SevenNet-l3i5 (machine-learned potential) gives Cs3RbIr2Cl2Br10 (space group #25) an average volume per atom of 35.5 Å^3/atom. DFT-LDA predicts that U3Si2C2 (space group #139) has an average volume per atom of 14.9 Å^3/atom. DFT (PBEsol) predicts that In2GaN3 (space group Immm) has an average volume per atom of 11.6 Å^3/atom. CHGNet 0.3.0 (machine-learned potential) gives Zr5WZn2 (space group #139) ((110)-plane biaxial strain: -1%) an average volume per atom of 20.0 Å^3/atom. HSE06+D3(BJ) gives C6H6N2OS2 (space group #4) (at a pressure of 2 GPa) an average volume per atom of 10.1 Å^3/atom. Experiment gives C6H6N2OS2 (P21) at ambient pressure a volume of 11.79 Å³/atom (203 K, diffraction). r2SCAN+rVV10 predicts that FeCo3Pt4Ni6 (space group #6) has an average volume per atom of 12.3 Å^3/atom. PET-OMat-S (machine-learned potential) predicts that MgNi5Sn (space group #123) has an average volume per atom of 13.7 Å^3/atom. r2SCAN meta-GGA predicts that YLuAl2O6 (space group #123) has an average volume per atom of 9.9 Å^3/atom. PET-MAD-S 1.6 (machine-learned potential) predicts that Zn2SSe (space group #160) (at a pressure of 3 GPa) has an average volume per atom of 20.3 Å^3/atom. PET-OMat-S (machine-learned potential) gives MoCoGaC (space group #164) an average volume per atom of 12.0 Å^3/atom. rVV10 gives Ta2MoGe2Si4 (space group #5) (at a pressure of 6 GPa) an average volume per atom of 14.7 Å^3/atom. r2SCAN meta-GGA predicts that chalcopyrite AgGaSe2 (at a pressure of 4 GPa) has an average volume per atom of 23.4 Å^3/atom. As measured, AgGaSe2 (I-42d) at ambient pressure has a volume of 24.42 Å³/atom (diffraction).